## O2PdRb2 (space group Cmc21), with the lattice vectors of K2PdO2
r2SCAN results
remark: without LO-TO splitting
ω_max(Γ): 563 cm-1

## Ag3Ni2Ti3 (space group P-62m)
EAM (force field) results
remark: without LO-TO splitting
ω_max(Γ): 278 cm-1

## Pt2SSe5W (space group P3m1)
optB88-vdW results
remark: without LO-TO splitting
ω_max(Γ): 317 cm-1

## ordered Ga0.5Al0.5N (space group P4/mmm), pressure: 12 GPa
PET-OMat-S (machine-learned potential) results
remark: without LO-TO splitting
ω_max(Γ): 668 cm-1

## GaLiMgO3 (space group Imm2)
PBEsol results
remark: without LO-TO splitting
ω_max(Γ): 571 cm-1

## Ba2CrO6Sb (space group C2/m), with the lattice vectors of Sr2CrSbO6
r2SCAN results
remark: without LO-TO splitting
ω_max(Γ): 827 cm-1

## Ag2SSe3SiZn (space group Cm), -0.8% (100) biaxial strain
PET-OMAD-S (machine-learned potential) results
remark: without LO-TO splitting
ω_max(Γ): 463 cm-1

## HfPt2S4Se2 (space group P-3m1)
rev-vdW-DF2 results
remark: without LO-TO splitting
ω_max(Γ): 329 cm-1

## 2H-silicon
r2SCAN results
remark: without LO-TO splitting
ω_max(Γ): 514 cm-1
experiment: highest zone-centre phonon 516 cm⁻¹ (4-layer polytype, powder, Raman at room temperature)

## Hf2S4SeSnTe (space group Cm), +1.12% shear, axes [100] and [010]
rVV10 results
remark: without LO-TO splitting
ω_max(Γ): 304 cm-1

## dihafnium silicide (space group I4/mcm)
r2SCAN results
remark: without LO-TO splitting
ω_max(Γ): 348 cm-1

## C3GeNbSi2Sn (space group Cm), with the lattice vectors of GePbSi2C3Sn
PET-MAD-S 1.6 (machine-learned potential) results
remark: without LO-TO splitting
ω_max(Γ): 644 cm-1

## AgI4In (space group I-4)
PBEsol results
remark: without LO-TO splitting
ω_max(Γ): 175 cm-1

## rocksalt zinc telluride
HSE06 results
remark: without LO-TO splitting
ω_max(Γ): 42 cm-1
experiment: ZnTe (zinc blende, F-43m): highest zone-centre phonon 177 cm⁻¹ (single crystal, 300 K, off-resonance Raman)

## Ga5Al2P3Sb4 (space group R3m), at 1.5 GPa
PET-OMAD-S+D3(BJ) (machine-learned potential) results
remark: without LO-TO splitting
ω_max(Γ): 445 cm-1

## Bi2CaZr (space group R-3m)
PET-OMat-S (machine-learned potential) results
remark: without LO-TO splitting
ω_max(Γ): 172 cm-1

## Mg2S3SeZn2 (space group Pm), +0.8% strain applied along the [010] axis
PBEsol results
remark: without LO-TO splitting
ω_max(Γ): 353 cm-1

## AgCuMgSnTe4 (space group I-4), +1% uniaxial strain along [001]
MACE-MPA-0 (machine-learned potential) results
remark: without LO-TO splitting
ω_max(Γ): 226 cm-1

## ordered MgSe0.5Te0.5 (space group P4/mmm), +2.25% shear, axes [100] and [001]
r2SCAN results
remark: without LO-TO splitting
ω_max(Γ): 242 cm-1

## AgPtZn2 (space group P4/mmm)
PBEsol results
remark: without LO-TO splitting
ω_max(Γ): 209 cm-1

## Cs2MgPbTe4 (space group I-42m)
LDA+SOC results
remark: without LO-TO splitting
ω_max(Γ): 237 cm-1

## HfNiP (space group P-6m2)
PET-OMAD-S (machine-learned potential) results
remark: without LO-TO splitting
ω_max(Γ): 447 cm-1

## CHf2N3Zr2 (space group P4mm)
HSE06 results
remark: without LO-TO splitting
ω_max(Γ): 590 cm-1

## Pt2RhZn (space group I-4m2)
PBEsol results
remark: without LO-TO splitting
ω_max(Γ): 212 cm-1